Calculated properties

Calculations on Sr$_{2}$ZnCd$_{3}$Al$_{2}$Si$_{2}$ [C2] with HISS+SOC yield a computed band gap of 0.00 eV.

Calculations on Ge4SSeTe2 [R3m, no. 160] (-1.5% biaxial strain in the (0001) plane) with r²SCAN yield a computed band gap of 0.21 eV.

Calculations on Ag4TiTe2S2 [C2] with GGA-PBEsol yield a computed band gap of 1.13 eV.

With DD-r2SCANH, we obtain for Ag$_{2}$VPO$_{6}$ [C2/m] (ε$_{biax}$ = -2% in the (010) plane) a computed band gap of 3.61 eV.

With GW (G₀W₀@HSE06), we obtain for Sn$_{3}$SSe$_{5}$ [R3] (+1.2% shear deformation between [1$\bar{1}$00] and [11$\bar{2}$0]) a computed band gap of 1.61 eV. As measured, unstrained Sn3SSe5 (alloy, P-3m1) has an optical gap of 1.41 eV (300 K, piezoreflectance).

With HSE, we obtain for In$_{3}$AlP$_{3}$Sb [R3m] a computed band gap of 0.16 eV.

Calculations on Ni$_{3}$Sn$_{4}$ [C2/m] with HSE yield a computed band gap of 0.00 eV. In the lab, it shows a band gap of 0 eV (metallic, no gap).

Calculations on cubic barium zirconate [Pm$\bar{3}$m] with GW (G₀W₀@HSE06) yield a computed band gap of 5.25 eV. Experiment gives it a band gap of 5.0 eV (perovskite, powder, optical spectroscopy).

Calculations on chalcopyrite AgGaS2 [I-42d] (+3% biaxial strain in the (110) plane, other dimensions held) with r²SCAN yield a computed band gap of 1.39 eV. Experimentally, unstrained AgGaS2 (I-42d) has a band gap of 2.75 eV (298 K).

Calculations on ordered In$_{0.5}$Ga$_{0.5}$N [R3m] with HSE yield a computed band gap of 1.18 eV. Experimentally, In0.5Ga0.5N (alloy, wurtzite, P63mc) has a band gap of 1.75 eV (film, 295 K, optical absorption).

Calculations on awaruite (Ni$_{3}$Fe) with r2SCAN+SOC yield a computed band gap of 0.00 eV.

Calculations on ordered InP$_{0.25}$Sb$_{0.75}$ [Amm2] with GGA-PBEsol yield a computed band gap of 0.00 eV.

With DD-RSH-CAM, we obtain for ordered Mg$_{0.25}$Cd$_{0.75}$Se [R3m] (same cell size and shape as MgCd$_{3}$S$_{4}$) a computed band gap of 2.66 eV.

Calculations on Sr4NiPtCu2P4 [Imm2] with PBEsol+DMFT yield a computed band gap of 0.00 eV.

Calculations on ordered MgAl$_{2.5}$In$_{0.5}$ [C222] with r2SCAN+rVV10+SOC yield a computed band gap of 0.00 eV.

Calculations on MgCuInTeS$_{2}$ [Cm] with HSE yield a computed band gap of 0.75 eV.

With RS-DDH, we obtain for ordered Sc$_{0.5}$Ga$_{0.5}$N [P4/nmm] a computed band gap of 1.35 eV.

With TASK, we obtain for cinnabar-type mercury(II) oxide (ε$_{biax}$ = +1.5% in the (11$\bar{2}$0) plane) a computed band gap of 2.00 eV. As measured, unstrained HgO (Pnma) has a band gap of 2.19 eV (powder, photoconductivity).

With BLYP, we obtain for TiAg2Sb [P4/mmm] a computed band gap of 0.00 eV.

With GGA-PBEsol, we obtain for CaGeO3 [Cmcm] (on the lattice of CaSnO3) a computed band gap of 1.40 eV.

Calculations on ordered In$_{0.75}$Ga$_{0.25}$N [I$\bar{4}$2m] (ε$_{biax}$ = +2% in the (001) plane) with HSE yield a computed band gap of 0.83 eV.

Calculations on CaInSnH [P3m1] with optB88-vdW yield a computed band gap of 0.16 eV.

Calculations on Ba$_{2}$BN$_{2}$H [R$\bar{3}$m] with HSE yield a computed band gap of 3.75 eV.

With r2SCAN0, we obtain for Zn2HgPI3 [Pm] a computed band gap of 3.39 eV.